DFT results

According to DFT (PBEsol), Ti₂Ag (space group I4/mmm, #139) has a V/N of 16.6 Å^3/atom.
According to PET-OMat-S (machine-learned potential), Ru₄GeSi (space group P6̄, #174) (remark: without LO-TO splitting) has a maximum zone-center phonon frequency (no LO-TO splitting) of 438 cm⁻¹.
According to PET-OMAD-S (machine-learned potential), osmium trioxide (OsO₃) (space group Pm3̄m, #221) has a V/N of 13.0 Å^3/atom.
At the DFT (PBEsol) level, Ag2PbSnS4 (space group C2/m) (+1.6% uniaxial strain along [100], other dimensions held) shows a N(E) within ~0.2 eV of EF of 0.221 states/eV per atom, an E(ε) − E(0) of 1.548 meV atom⁻¹ and a σ_uniaxial (tensile > 0) of 1.594 GPa.
According to DFT (PBEsol), ZrPb₄Ge₅ (space group I4̄, #82) has a V/N of 31.0 Å^3/atom.
According to optB88-vdW, CdCoTe₂ (space group R3m, #160) (remark: not the ground state) has a net spin moment of 0.48 Bohr magnetons per atom.
According to PET-OMat-S (machine-learned potential), InAlN₂ (space group P3m1, #156) (+0.75% uniaxial strain along [1-100]) has a V/N of 13.3 Å^3/atom.
According to PBE+U, Ca₂NiMoO₆ (space group Fm3̄m, #225) has a V/N of 12.0 Å^3/atom.
According to PBE+D3(BJ), bismuth sulfide (Bi₂S₃) (space group R3̄m, #166) has a V/N of 25.4 Å^3/atom. In experiments on Bi2S3 (Pnma), the volume is 25.36 Å³/atom (diffraction).
According to DFT (PBEsol), CdSn₂O₅ (space group Cmcm, #63) has an E_form of -1.57 eV/atom.
According to r2SCAN meta-GGA, Ba2PbTiO6 (space group Fm-3m) (at 5 GPa) has a lattice parameter a of 8.193 Å, a crystal density of 7.558 g cm⁻³, an average nearest-neighbor distance of 2.162 Å and a mean distance d_avg of the 6 nearest atoms from the Pb site of 2.142 Å.
According to DFT (PBEsol), LiH₂OI (space group Cmcm, #63) has a calculated VBM–CBM gap of 3.69 eV.
According to PET-OMat-S (machine-learned potential), MgCdGe₂P₄ (space group I4̄, #82) (+1.2% biaxial strain in the (001) plane) has a V/N of 23.0 Å^3/atom.
At the WC level, tungsten disulfide (WS₂) (space group Pa3̄, #205) (remark: doubtful: it includes the strain energy of another functional's geometry) shows an E − E(R3m) of 658.6 meV atom⁻¹.
At the DFT (PBE) level, Pb₃SnTi₂O₉ (space group Pmm2, #25) (remark: doubtful) shows a harmonic average of the effective mass of holes over crystal directions of 0.658 m0.
According to vdW-DF-cx, CaSrNF (space group R3m) (-0.5% biaxial strain in the (0001) plane) has an E(ε) − E(0) of 0.389 meV atom⁻¹ and a half-trace of the in-plane stress tensor (compression negative) of -0.761 GPa.
At the DFT (PBE) level, ScPb₂NbO₆ (space group Amm2, #38) (-3% biaxial strain in the (100) plane) (remark: doubtful) shows a harmonic average of the effective mass of holes over crystal directions of 0.623 m0.
At the WC level, Ba2ZrTiO6 (space group Pmm2) (-0.75% uniaxial strain along [001]) shows an effective mass of electrons of 0.89 m0.
At the DFT (PBE) level, a nanosheet of Hf₂VSe₆ shows a N(E) within ~0.2 eV of EF of 0.525 states/eV per atom, a spin polarisation of the electronic states near the Fermi level of 83.27 % and a largest local magnetic moment (spin contribution) of 1.242 Bohr magnetons.
At the DFT (PBEsol) level, spinel zinc thioaluminate (on the lattice of ZnCr2S4) shows an average nearest-neighbor distance of 2.317 Å and a mean distance d_avg of the 6 nearest atoms from the Al site of 2.386 Å.
At the r2SCAN meta-GGA level, tetragonal tungsten monoboride (-0.8% biaxial strain in the (001) plane) shows a V/N of 10.3 Å^3/atom. Experimentally, unstrained WB (I41/amd) has a volume of 10.27 Å³/atom (diffraction).
According to DFT (PBEsol), B4 magnesium sulfide has a lowest Γ-point phonon frequency excluding acoustic modes (imaginary reported as negative) of 84.80 cm⁻¹.
According to SevenNet-l3i5 (machine-learned potential), cobalt(II) fluoride (CoF₂) (space group P4₂/mnm, #136) (+1.6% biaxial strain in the (001) plane) (remark: without LO-TO splitting) has a maximum zone-center phonon frequency (no LO-TO splitting) of 436 cm⁻¹.
According to GFN1-xTB (tight binding), NbW₃Se₈ (space group Imm2, #44) (at 6 GPa) has a V/N of 17.0 Å^3/atom.
According to MACE-MPA-0 (machine-learned potential), RuTa₂NbO₈ (space group Cmmm, #65) has an incompressibility of 209 GPa.
At the PET-OMAD-S (machine-learned potential) level, BaSrHf₂O₆ (space group I4̄2m, #121) (+2% biaxial strain in the (110) plane) shows an E(ε) − E(0) of 11.90 meV atom⁻¹ and a half-trace of the in-plane stress tensor (compression negative) of 6.605 GPa.
According to WC, C15 CaAl₂ (+3% biaxial strain in the (001) plane) has a N(E) within ~0.2 eV of EF of 0.465 states/eV per atom.
According to PET-OMat-S+D3(BJ) (machine-learned potential), Ga₂SeS (space group Cm, #8) has an E_form of -0.63 eV/atom.
According to DFT (PBE), BaCuP (space group P63/mmc) has a calculated VBM–CBM gap of 0.00 eV.
According to r2SCAN meta-GGA, GaAl₆P₇ (space group Cm, #8) (-3% biaxial strain in the (010) plane, other dimensions held) has an average nearest-neighbor distance of 2.315 Å, a minimum first-shell distance around Ga of 2.314 Å and a distance from gallium to the furthest atom in its first coordination sphere of 2.331 Å.
At the r2SCAN meta-GGA level, Li₂La₂Mn₃O₁₀ (space group I4/mmm, #139) shows a net spin moment of 0.53 Bohr magnetons per atom.
At the PBE+U level, Rb₂AgVO₄ (space group Cmc2₁, #36) shows a lattice parameter a of 6.083 Å, a b lattice parameter of 13.05 Å and a lattice constant c of 8.085 Å.